Simulation summary

Fe2PtPd in #123, +2.4% biaxial strain in the (001) plane | HISS (remark: doubtful: it relaxed to a cell whose proportions differ from the given one's by over 8%; without LO-TO splitting) | ω_max(Γ): 217 cm⁻¹
AgCu3O2 in #3 | DFT-PBEsol (remark: without LO-TO splitting) | ω_max(Γ): 669 cm⁻¹
NaAgO2 in #15 | DFT-r2SCAN (remark: without LO-TO splitting) | ω_max(Γ): 587 cm⁻¹
Al2InGaNSb3 in #38 | DFT-r2SCAN (remark: without LO-TO splitting) | ω_max(Γ): 921 cm⁻¹
FeNO2F6 in #65, at 6 GPa | HSE06+D3(BJ) (remark: without LO-TO splitting) | ω_max(Γ): 2539 cm⁻¹
TiTaNbIr in #216 | DFT-HSE06 (remark: without LO-TO splitting) | ω_max(Γ): 257 cm⁻¹
CuBiOTe in P4/nmm, +1.5% uniaxial strain along [100] | DFT-r2SCAN (remark: without LO-TO splitting) | ω_max(Γ): 369 cm⁻¹
B2 CoGa | SG4 (remark: without LO-TO splitting) | ω_max(Γ): 248 cm⁻¹
TaCoRh in #12, -0.5% biaxial strain in the (001) plane | DFT-PBEsol (remark: without LO-TO splitting) | ω_max(Γ): 259 cm⁻¹
4Hb-tantalum(IV) sulfide in #194, +0.5% biaxial strain in the (0001) plane | r2SCAN+D3(BJ) (remark: without LO-TO splitting) | ω_max(Γ): 399 cm⁻¹; vs experiment: unstrained TaS2 (2H, P63/mmc): highest zone-centre phonon = 404 cm⁻¹ (single crystal, 300 K, Raman spectroscopy)
RbIn4I5 in #87, +0.75% biaxial strain in the (001) plane | PET-OMAD-S (machine-learned potential) (remark: without LO-TO splitting) | ω_max(Γ): 115 cm⁻¹
RbLi2SeCl in #107 | vdW-DF2 (remark: without LO-TO splitting) | ω_max(Γ): 428 cm⁻¹